compound, space group, system, functional, remark, result, experiment
cubic ordered Al₀.₇₅Ga₀.₂₅Te, "Pm3̄m, #221", -, hybrid DFT (HSE06), -, DOS within ~0.4 eV of EF 0.336 states/eV per atom, -
rhombohedral AuF₆Fe, "R3̄, #148", +0.8% biaxial strain in the (10-10) plane, hybrid DFT (HSE06), -, net magnetization 0.38 μB/atom, -
tetragonal CdHfZn, "P4/nmm, #129", -, revTPSS, -, V/N 18.3 Å3/atom, -
RbCsZn2AsP, C2/m, -, DFT-LDA, doubtful: it includes the strain energy of another functional's geometry, E_f -0.42 eV atom⁻¹, -
tetragonal AuLaZn₃, "I4mm, #107", on the lattice of SrAuZn3, vdW-DF2, -, DOS within ~0.2 eV of EF 0.807 states/eV per atom, -
wurtzite cadmium sulfide, -, -1% uniaxial strain along [0001], AM05, doubtful, mean electronic dielectric constant ε∞ 6.077; mean long-wavelength refractive index 2.465, "unstrained CdS (greenockite, P63mc): refractive index = 2.506 (at 589 nm, anisotropic crystal); unstrained CdS (wurtzite, P63mc): electronic permittivity = 5.2 (averaged)"
cuprite (cuprous oxide), -, at 8 GPa, DFT-LDA, -, V/N 11.5 Å3/atom, Cu2O (Pn-3m) at ambient pressure: volume = 12.97 Å³/atom (diffraction)
orthorhombic HgSe₄TeZn₄, "Imm2, #44", -, PET-OMAD-S (machine-learned potential), -, wavenumber of the lowest-lying optical phonon at the Brillouin zone centre (negative if imaginary) 27.54 1/cm, -